Within PET-OMat-S (machine-learned potential), MnFe$_{2}$Pt$_{2}$Co$_{7}$ (Pmm2) is found to have a V/N of 12.0 Å³/atom.

ordered Ge$_{0.75}$Si$_{0.25}$O$_{2}$ (C2/m) (+1% [001] uniaxial strain) was studied in DFT (r2SCAN), where its V/N equals 9.0 Å³/atom.

Within DFT (r2SCAN), LaScGe (I4/mmm) is found to have a V/N of 25.9 Å³/atom.

In the lab, HfO2 (P21/c) shows a volume of 11.53 Å³/atom (diffraction). tetragonal HfO$_{2}$ was studied in PET-MAD-S 1.6+D3(BJ) (machine-learned potential), where its V/N equals 11.0 Å³/atom.